tetragonal InMoCa2N in P4/mmm; r2SCAN; magnetic moment: 0.33 Bohr magnetons per atom
trigonal Au9VNb2 in P-3m1; rVV10 (remark: doubtful: a missing or small moment may come from starting with too little spin, or none); magnetic moment: 0.26 Bohr magnetons per atom
orthorhombic AlCrS3 in Cmc21; PBEsol+SOC; magnetic moment: 0.60 Bohr magnetons per atom
orthorhombic Pt5V in Cmmm; LDA; magnetic moment: 0.07 Bohr magnetons per atom
defect chalcopyrite Ga2MnS4; mBJ; magnetic moment: 0.71 Bohr magnetons per atom
orthorhombic PtNiCoFe in Pmmm; WC; magnetic moment: 1.38 Bohr magnetons per atom [experiment: Fe0.25Co0.25Ni0.25Pt0.25 (alloy, Fm-3m): saturation moment per atom 1.464 μB (magnetization isotherm at 50 K)]
tetragonal Pt8Mn in I4/mmm; v2-sregTM; magnetic moment: 0.55 Bohr magnetons per atom
triclinic CuSeO3 in P-1, constrained to the AgSeO3 lattice; vdW-DF-cx; magnetic moment: 0.07 Bohr magnetons per atom [experiment: unstrained CuSeO3 (Pnma): saturation moment per atom 0.16 μB (powder, SQUID magnetometry in 1 T)]